crystal	space group	system	observed	method	remark	result
CaCuZnAl	R3m	-	-	r²SCAN+D3(BJ)	doubtful: it includes the strain energy of another functional's geometry	formation energy per atom -0.25 eV per atom
Ir2IBr5	P1	-	-	rVV10	-	formation energy per atom -0.55 eV per atom
ReOCl₄	I4	Vac_Cl (q = 0) center, 30-atom cell	-	HISS	-	calculated largest gap near EF 2.193 eV; calculated highest occupied to lowest unoccupied eigenvalue gap 2.193 eV; total magnetic moment per cell 6 μB; maximum site-projected spin moment 0.810 μB
AlAsO₄	Cmmm	-	AlAsO4 (P3121): formation enthalpy -1431.1 kJ/mol (298.15 K)	vdW-DF-cx	doubtful: it includes the strain energy of another functional's geometry	formation energy per atom -1.96 eV per atom
Sc₂Rh₄ZnGa	P4/mmm	Rh_Sc (q = 0) center (site 1 of 2), 32-atom cell	-	DFT-r2SCAN	-	mean radial shift ⟨Δr⟩ of the defect's first neighbours (negative if inward) -0.042 Å; largest host-atom relaxation distance 0.042 Å
MgTiTa	P4/nmm	Al_Mg center, 12.5% Al	-	DFT-HSE06	-	N(E) within ~0.4 eV of EF 0.636 states/eV per atom
Zn2CdS3	Cmc21	(110) surface, 17.5 Å film	-	DFT-r2SCAN	-	E_vac − E_CBM 3.76 eV
TaMo₇	R3̄m	-	-	vdW-DF-cx	-	N(E) within ~0.4 eV of EF 0.545 states/eV per atom
AgBC4N4	P-43m	Sb substituting for B, 1 in 4	-	DFT-HSE06	-	calculated largest gap near EF 4.503 eV; calculated highest occupied to lowest unoccupied eigenvalue gap 4.503 eV
Li₃NbO₄(010) slab	Pmn2₁	11.2 Å film	-	r²SCAN+D3(BJ)-ATM	-	E_vac − E_CBM 0.96 eV
BaCo₂Ga₅(010) slab	Immm	17.2 Å film	-	N12	-	N(E) within ~0.2 eV of EF 0.524 states/eV per atom
Y2Ru2BSi2	C2/m	Cl substituting for B, 1 in 4	-	optB88-vdW	doubtful: it includes the strain energy of another functional's geometry	substitution energy E_sub 0.84 eV
Lu₂Ni₂In	-	film with its surfaces parallel to the (100) planes, about 7 Å thick, with Sc for the outermost Lu	-	PBEsol+DMFT	-	largest lasting magnetic moment of any d shell in the paramagnetic regime 0.044 μB; instantaneous d-shell moment (maximum over sites) 1.010 μB; quasi-particle mass in units of the bare band mass 1.087
V₃Fe₂(110) slab	P4/mmm	6.1 Å film	-	DFT-PBEsol	-	mean nearest-neighbour distance 2.391 Å; slab thickness between the outermost nuclei 4.207 Å; shortest interatomic contact 2.288 Å
monoclinic ZrO₂	-	-	band gap 5.5 eV	DD-PBE0	-	calculated largest gap near EF 5.643 eV; calculated highest occupied to lowest unoccupied eigenvalue gap 5.643 eV
Ti₃C₂Si	P6₃/mmc	-	-	HSE12s	-	N(E) within ~0.4 eV of EF 0.251 states/eV per atom
Au₃Ag₂In₄(112̄0) slab	P3m1	6.7 Å film	-	DFT-HSE06	-	workfunction 4.24 eV
Ta₆W₅Mo	Immm	Vac_Ta (q = 0) center (next to 1 Mo and 7 W), 24-atom cell, from the pure elements	-	optB88-vdW	doubtful: it includes the strain energy of another functional's geometry	E_f 4.68 eV
Al₂BP₃(100) slab	Imm2	9.0 Å film	-	DFT-PBEsol	-	calculated Eg (direct) 1.053 eV
BaSrPtO3	C2/m	Cl substituting for O (site 2 of 3), 1 in 18	-	r²SCAN+D3(BJ)-ATM	-	substitution energy E_sub 1.68 eV
InAl₄PAs₄	Imm2	Hᵢ (q = 0) center, 50-atom cell, from the pure elements	-	DFT (LDA)	doubtful: it includes the strain energy of another functional's geometry	E_f 1.41 eV
Cd₂Zn₃S₂Se₃	R3m	-	-	DFT-PBEsol	-	CBM effective mass 0.09 m_e
Sr2CuCrO3S	P4/nmm	-	-	DFT-PBEsol	-	maximum site-projected spin moment 2.335 μB
NiGe	P4/nmm	-	-	r²SCAN+rVV10	-	N(E) within ~0.4 eV of EF 0.319 states/eV per atom